Simulation summary

- PbThF6 (Pc), pH: 7: a Pourbaix diagram (r2SCAN+rVV10, with tabulated energies of ions and oxides) ΔG_pbx (pH 7, 0.6 V) 0.14 eV atom⁻¹, fraction of non-O, non-H atoms dissolved or released as gas at pH 7 and 0.6 V 88 %, volume of O-bearing solid corrosion products normalized to the volume of material consumed (pH 7, 0.6 V) 0.4